Simulation summary

Q: What does PBE give for In₂PAs [R3m, #160]?
A: The mean atomic volume is 28.0 A^3/atom.

Task: estimate the WC result for Cs₂PdF₆ [Fm3̄m, #225] (-1% uniaxial strain parallel to [111]).
Answer: hole effective mass (harmonic mean over directions) 4.068 m_0, elastic strain energy 0.121 meV atom⁻¹ and uniaxial stress σ (positive in tension) -0.199 GPa

Q: What does PET-OMat-S (machine-learned potential) give for Fe₃Co₃Cd₂C₂ [P4mm, #99]?
A: The mean atomic volume is 11.4 A^3/atom.

Q: What does LDA give for Cd₄HgS₅ [Imm2, #44]?
A: The hole effective mass (harmonic mean over directions) is 0.171 m_0, the modulus of rigidity (Hill average) is 17.85 GPa and the modulus of elasticity (Hill average) is 49.03 GPa.

Q: What does r²SCAN give for SnSiO₄ [P2, #3] (ε = +2% along [010], all other strain components zero)?
A: The average electron effective mass is 0.49 m_0.

Task: estimate the PBEsol result for ScCu2GaO4 [P312] (+3% biaxial strain in the (0001) plane) (remark: doubtful).
Answer: hole effective mass (harmonic mean over directions) 2.615 m_0

Task: estimate the SCAN result for rock-salt HfN [Fm-3m] (remark: without LO-TO splitting).
Answer: maximum zone-center phonon frequency (no LO-TO splitting) 489 cm⁻¹

Q: What does r²SCAN give for Eu₂GaAl₃ [R3̄m, #166]?
A: The largest local magnetic moment (spin contribution) is 6.504 Bohr magnetons.

Q: What does r²SCAN give for Hf₄CN₃ [Pm3̄m, #221]?
A: The formation energy is -1.83 eV per atom.

Task: estimate the GW (G0W0 from PBE) result for Ga3AlAs4 [P-4m2] (+1% biaxial strain in the (001) plane).
Answer: calculated energy band gap 1.29 eV
In experiments on Ga0.75Al0.25As (alloy, F-43m), the band gap is 1.81 eV (film, 300 K, direct, reflectivity).

Task: estimate the HSE06@PBE result for Fe2P-type barium dichloride (-0.5% uniaxial strain parallel to [112̄0]).
Answer: calculated smallest valence-to-conduction band gap at the same k-point 5.836 eV

Q: What does PBE give for Al₄C₂Ge [R3m, #160] (pressure: 3 GPa)?
A: The mean atomic volume is 14.2 A^3/atom.

Task: estimate the r²SCAN result for PbCdSeTe [R3m, #160].
Answer: calculated smallest valence-to-conduction band gap at the same k-point 1.182 eV

Task: estimate the HSE06@PBE result for WSSe [P-3m1] (+3% biaxial strain in the (0001) plane, other dimensions held).
Answer: calculated energy band gap 1.12 eV
As measured, WSSe (P3m1) has an optical gap of 1.84 eV (film, 1 layer, photoluminescence band centre).

Q: What does MACE-MPA-0 (machine-learned potential) give for AuAgMg₂ [P4/mmm, #123]?
A: The mean atomic volume is 18.2 A^3/atom.

Task: estimate the PBEsol result for Na₂La₂Si₃O₁₀ [I4/mmm, #139].
Answer: mean atomic volume 10.7 A^3/atom

Task: estimate the PBE result for Zr₂Nb₄C₃N₃ [P3m1, #156] (-1.2% biaxial strain parallel to (101̄0)).
Answer: cell length c 16.17 Å, density 7.807 g cm⁻³, average nearest-neighbor distance 2.209 Å, shortest bond length from Zr to its first coordination sphere 2.225 Å, largest Zr–ligand distance in the first coordination shell 2.345 Å and strain along the (101̄0) plane normal 0.711 %

Q: What does MACE-MPA-0 (machine-learned potential) give for InAlPSb [P3m1, #156] (keeping the InAlAsSb lattice) (remark: without LO-TO splitting)?
A: The maximum zone-center phonon frequency (no LO-TO splitting) is 373 cm⁻¹.

Q: What does PBE give for Mn2IrCoGe2 [P-6m2] (+2% biaxial strain in the (0001) plane)?
A: The N(E) within ~0.2 eV of E_F is 0.715 states/eV per atom, the DOS spin polarization near E_F is -2.10 % and the largest local magnetic moment (spin contribution) is 2.744 Bohr magnetons.

Q: What does PBEsol give for Sn2Si3C5 [R3m]?
A: The hole effective mass (harmonic mean over directions) is 0.473 m_0.

Task: estimate the LDA result for ZnSn₂GeO₄ [Cm, #8] (+1.2% biaxial strain parallel to (100)).
Answer: calculated smallest valence-to-conduction band gap at the same k-point 1.721 eV

Task: estimate the MACE-MPA-0 (machine-learned potential) result for MnFePt₂Ni₄ [C2/m, #12].
Answer: compression modulus 208 GPa

Task: estimate the LDA (VWN)+U result for a 2D form of CoCl₂ (cobaltous chloride) (strained +2.4% along both in-plane axes).
Answer: largest local magnetic moment (spin contribution) 2.654 Bohr magnetons

Task: estimate the PBEsol result for Sr2MgWSe6 [I4/m].
Answer: density 5.795 g cm⁻³, average nearest-neighbor distance 2.635 Å, length of lattice vector a 6.769 Å, cell length c 10.72 Å and average nearest-neighbor distance at the 2-coordinate Se site 2.575 Å

Q: What does PET-OMat-S (machine-learned potential) give for Cd₅Hg₂S₇ [R3m, #160]?
A: The modulus of rigidity (Hill average) is 17.65 GPa, the modulus of elasticity (Hill average) is 47.58 GPa, the elastic constant C11 is 81.76 GPa, the elastic constant C12 is 40.18 GPa, the elastic constant C13 is 34.89 GPa and the elastic constant C33 is 86.11 GPa.

Task: estimate the MACE-MPA-0 (machine-learned potential) result for AuAg2PdIn [R3m].
Answer: mean atomic volume 18.6 A^3/atom

Q: What does PBEsol give for RhPtCu₂ [P4/mmm, #123]?
A: The Drude plasma energy ħω_p along the c axis is 5.939 eV, the product of resistivity and electron mean free path, averaged over directions is 6.544 10⁻¹⁶ Ω m², the ρλ figure of merit for basal-plane transport is 6.682 10⁻¹⁶ Ω m² and the product of resistivity and electron mean free path along the c direction is 6.285 10⁻¹⁶ Ω m².

Q: What does r²SCAN give for In₈P₃NAs₄ [R3m, #160]?
A: The calculated energy band gap is 0.00 eV.

Task: estimate the HSE06 result for a 2D form of Hf₄S₃Te₃Se₂ (strained +2% along both in-plane axes).
Answer: ionization potential 5.30 eV

Q: What does GW (G0W0 from PBEsol) give for Cu2InScO4 [P-3m1]?
A: The calculated smallest valence-to-conduction band gap at the same k-point is 2.289 eV.

Task: estimate the PBE result for AgCuCr2Se4 [Cm] (remark: doubtful: it includes the strain energy of another functional's geometry).
Answer: formation energy -0.31 eV per atom

Q: What does PBE+D3(BJ) give for In₃Ga₃P₄As₂ [Cm, #8]?
A: The hole effective mass (harmonic mean over directions) is 0.083 m_0.